Task: estimate the r²SCAN+rVV10 result for rutile ruthenium oxide.
Answer: theoretical band gap 0.00 eV
Experiment gives RuO2 (P42/mnm) a band gap of 0 eV (a metal, no gap).

Q: What does PBEsol+SOC give for Sc3UCo6Ge2 in P3m1, no. 156 ((0001) biaxial strain, ε∥ = +3%, ε⊥ = 0)?
A: The theoretical band gap is 0.00 eV.

Task: estimate the optB88-vdW result for WInO4 in P-3m1, no. 164 ((10-10) biaxial strain, ε∥ = -3%, ε⊥ = 0).
Answer: theoretical band gap 3.65 eV

Q: What does PBE0 give for CuIn3As2Se2 in P-4m2?
A: The theoretical band gap is 1.10 eV.

Q: What does r2SCAN give for Sr2Zn3Ga4Si in P-4m2, no. 115 (-1.6% isotropic strain within the (001) plane)?
A: The theoretical band gap is 0.00 eV.

Q: What does HSE06 give for BaSrPb in P4/nmm, no. 129?
A: The theoretical band gap is 0.35 eV.

Q: What does HSE06 give for Cu4Sn2SeSTe4 in Cm?
A: The theoretical band gap is 0.00 eV.

Q: What does mBJ give for CdS (cadmium(II) sulfide) in P3m1, no. 156?
A: The theoretical band gap is 2.61 eV.
Experimentally, CdS (P63mc) has a band gap of 2.4 eV (bulk).

Q: What does r2SCAN give for Au2CuAgIn4Te8 in Amm2 (+1% biaxial strain in the (001) plane)?
A: The theoretical band gap is 0.00 eV.

Q: What does r²SCAN+D3(BJ) give for C26H12Cl4GaSe14 in P21/m?
A: The theoretical band gap is 0.00 eV.

Q: What does GLLB-SC give for ilmenite-type LN (under uniaxial strain of +2.25% in the [1-100] direction)?
A: The theoretical band gap is 6.58 eV.
As measured, unstrained LiNbO3 (R3c) has a band gap of 4.0 eV (approximate).

Task: estimate the PBEsol+SOC result for Li5IrO4 in C2/m, no. 12.
Answer: theoretical band gap 0.18 eV

Q: What does WC give for Sc2CdS4 in Fd-3m, no. 227?
A: The theoretical band gap is 0.84 eV.
Experimentally, it has a band gap of 2.3 eV (spinel).

Task: estimate the r²SCAN+D3(BJ) result for ZrSn2S4Se2 in Cm, no. 8 (under uniaxial strain of +1.6% in the [010] direction).
Answer: theoretical band gap 0.82 eV

Task: estimate the r²SCAN+rVV10 result for LiCdBr3 in C2/m, no. 12.
Answer: theoretical band gap 3.30 eV

Q: What does r2SCAN give for NiZn2Cu4 in R3m, no. 160?
A: The theoretical band gap is 0.00 eV.

Q: What does HSE06 give for Pb3O4 (lead tetroxide) in Pbam, no. 55?
A: The theoretical band gap is 2.04 eV.
In experiments on Pb3O4 (red lead, P42/mbc), the band gap is 2.25 eV.

Task: estimate the LAK result for TaPdCuIn in F-43m, no. 216.
Answer: theoretical band gap 0.00 eV

Q: What does LDA give for PdAl2 in Fm-3m, no. 225 (P = 16 GPa)?
A: The theoretical band gap is 0.00 eV.

Q: What does WC give for BaSrMg5Hg5 in Pmmm, no. 47?
A: The theoretical band gap is 0.00 eV.

Task: estimate the r2SCAN result for rokühnite (H4FeO2Cl2) (under uniaxial strain of -1.5% in the [001] direction) (remark: doubtful: the run may have ended in a false, metastable or unconverged electronic or spin state).
Answer: theoretical band gap 0.00 eV

Task: estimate the HSE06 result for MgPb3SnS5 in R3m, no. 160.
Answer: theoretical band gap 0.52 eV

Q: What does HSE12s give for Lu4ZrAg5 in P4/mmm (on the lattice of Sc4ZrAg5)?
A: The theoretical band gap is 0.00 eV.

Task: estimate the HSE06 result for Hf2ZrSnTe6S2 in P2/m, no. 10 (lattice fixed to that of Hf2TiSnTe6S2).
Answer: theoretical band gap 0.00 eV

Task: estimate the HSE06 result for Sr6In2O in Fm-3m, no. 225 (under uniaxial strain of +0.5% in the [111] direction).
Answer: theoretical band gap 0.00 eV

Q: What does HSE06 give for Ti3V2N4 in C2/m, no. 12 (P = 8 GPa)?
A: The theoretical band gap is 0.00 eV.

Q: What does HSE06 give for B1 scandium monophosphide?
A: The theoretical band gap is 0.00 eV.
In the lab, it shows a band gap of 1.1 eV (p to d gap).

Q: What does GW (G0W0 from r²SCAN) give for SrLaGaO4 in I4mm?
A: The theoretical band gap is 5.10 eV.

Q: What does PBEsol give for Lu3HfZn2Al6 in R3m, no. 160?
A: The theoretical band gap is 0.00 eV.

Task: estimate the PBEsol result for SrB2S4 in R-3, no. 148 ((0001) biaxial strain, ε∥ = +3%, ε⊥ = 0).
Answer: theoretical band gap 2.82 eV

Task: estimate the TPSSh result for Rb4AgI5 in Immm, no. 71.
Answer: theoretical band gap 3.31 eV

Q: What does HSE06 give for SrGe5Te6 in C2/m, no. 12?
A: The theoretical band gap is 1.14 eV.